Calculated properties

Formula, Space group, System, Method, Remark, Result, experimental value
SnZrBa₂O₆, "P4/mmm, No. 123", at the lattice parameters of Ba₂TiSnO₆, PBEsol, -, mean distance to the nearest neighbour 2.190 Å; mean distance from the Zr site to its 6 nearest neighbours 2.037 Å, -
Al₂Ni₂CoTi, "P3m1, No. 156", (0001) in-plane biaxial strain of +3%, MACE-MPA-0 (machine-learned potential), -, "energy relative to the unstrained cell 21.84 meV/atom; mean in-plane stress, positive in tension 8.972 GPa", -
CSi₅, "P3m1, No. 156", -, GFN1-xTB (tight binding), -, elastic constant C44 45.29 GPa, -
Mo₃NbN₄, "P-3m1, No. 164", -, PBEsol, -, formation energy -0.78 eV/atom, -
AgBiSeTe, R3m, -1.2% biaxial strain in the (11-20) plane, PBEsol, -, "hole mass (harmonic mean over directions) 0.247 m_e; energy relative to the unstrained cell 0.954 meV/atom; mean in-plane stress, positive in tension -0.327 GPa", -
Cs₂AgBiCl₆ (caesium silver bismuth chloride), "P4/mmm, No. 123", -, MACE-MPA-0 (machine-learned potential), -, bulk modulus 16 GPa, -
In2SeS, -, sheet, AM05, doubtful, ionization energy 5.96 eV, -
P₂O₃ (phosphorus(III) oxide), -, nanosheet, PBE, -, formation energy -1.43 eV/atom, -
CoRu₇, "Amm2, No. 38", +1% uniaxial strain parallel to [001], PBEsol, -, volume 13.0 Å³/atom, -
Ga₃NO₃, "R-3m, No. 166", -, HSE06@PBE, -, calculated band gap 3.05 eV, -
ordered Cd₀.₅Zn₀.₅Ge₂O₅, "Amm2, No. 38", (001) in-plane biaxial strain of -2.4%, LDA, doubtful, hole mass (harmonic mean over directions) 1.282 m_e, -
FeCo, "Cmmm, No. 65", -, MS2, -, density of states within about 0.2 eV of the Fermi level 0.526 states/eV per atom; mean Fermi velocity 5.430 10⁵ m/s; spin polarisation near the Fermi level -42.40 %; largest spin moment on one atom 2.629 μB, "Fe0.5Co0.5 (alloy): ordered moment 2.9 μB (for Fe, neutron diffraction)"
hcp gold, "P6₃/mmc, No. 194", -, r²SCAN, -, density of states within about 0.2 eV of the Fermi level 0.281 states/eV per atom; mean Fermi velocity 13.95 10⁵ m/s, -
ordered Mo₀.₅W₀.₅Te₂, "P-6m2, No. 187", -, TPSS, doubtful: it includes the strain energy of another functional's geometry, formation energy -0.15 eV/atom, -
NbHf₂Se₆, "Immm, No. 71", -, PBE, -, volume 22.5 Å³/atom, -
Al₂YLuO₆, "P-3m1, No. 164", -, PBEsol, doubtful, elastic constant C44 135.1 GPa; Poisson's ratio (Hill average) 0.292; longitudinal speed of sound in a polycrystal 7.217 km/s; transverse speed of sound in a polycrystal 3.914 km/s; elastic Debye temperature 578.3 K, -
Sn3Si, R3m, -, LDA, doubtful, density of states within about 0.2 eV of the Fermi level 0.098 states/eV per atom, -
BaZrO₃ (barium zirconium oxide), "P4mm, No. 99", at the lattice parameters of PbZrO₃, PBEsol, -, calculated band gap 3.11 eV, "unstrained BaZrO3 (cubic perovskite, Pm-3m): band gap 4.74 eV (UV-visible transmittance)"
PbMgS2, P3m1, -, PBEsol, -, formation energy -0.96 eV/atom, -
La2O2Te, I4/mmm, -, GW (G₀W₀@PBEsol), -, calculated band gap 3.13 eV, -
ordered SnGe₀.₅Si₁.₅N₄, "Pm, No. 6", +1.2% uniaxial strain parallel to [001], r²SCAN, -, volume 12.5 Å³/atom, -
vacancy-ordered double perovskite rubidium hexachlorotitanate(IV), -, -, PET-MAD-S 1.6 (machine-learned potential), -, volume 27.9 Å³/atom, volume 27.13 Å³/atom (diffraction)
CoCu₂SiS₄, "I-42m, No. 121", P = 2.5 GPa, PBEsol, -, volume 16.5 Å³/atom, CoCu2SiS4 (I-42m) at ambient pressure: volume 17.87 Å³/atom (diffraction)
ZrTi7N8, P2/m, -, MACE-MPA-0 (machine-learned potential), -, volume 9.9 Å³/atom, -
MoNb₂ZrN₄, "P2/m, No. 10", -0.8% uniaxial strain parallel to [010], MACE-MPA-0 (machine-learned potential), -, volume 11.1 Å³/atom, -
In₂Sc₅N₇, "I4/mmm, No. 139", (110) in-plane biaxial strain of +2%, PBE, -, strain normal to the (110) plane -1.280 %, -
BiLiO₂, "R-3m, No. 166", -, PBE, -, lattice constant a 3.468 Å; lattice constant c 15.88 Å; density 7.464 g/cm³; mean distance to the nearest neighbour 2.389 Å, -
ordered Ta₁.₅Nb₀.₅O₅, "Pm, No. 6", +3.6% biaxial (001) strain at constant perpendicular cell length, PBE, doubtful, hole mass (harmonic mean over directions) 4.707 m_e, -
GaInO₃, "Cm, No. 8", -, PET-OMAD-S+D3(BJ) (machine-learned potential), -, volume 11.8 Å³/atom, GaInO3 (P63/mmc): volume 11.42 Å³/atom (diffraction)
fcc cobalt metal, -, -, r²SCAN, -, volume 10.8 Å³/atom, volume 11.17 Å³/atom (diffraction)
BiCrO₃ (bismuth chromite), "P4mm, No. 99", -, LDA, not the ground state, net magnetic moment 0.59 μB/atom, "BiCrO3 (C2/c): saturation moment per atom 0.01 μB (in a saturating field, approximate weak net moment of antiferromagnet, below 120 K)"
HfF₂Cl₂, "Cmmm, No. 65", -, HSE06@PBE, -, calculated smallest direct gap 4.955 eV, -